Computed values

Task: estimate the SG4 result for orthorhombic perovskite MgTiO₃ (space group Pnma).
Answer: volume 9.8 Å³ per atom
Experiment gives MgTiO3 (R-3) a volume of 10.25 Å³/atom (diffraction).

Q: What does DFT-PBEsol give for K₂Ti₄O₉ (potassium titanium oxide) (space group C2/m)?
A: The mean electron effective mass is 2.46 electron masses.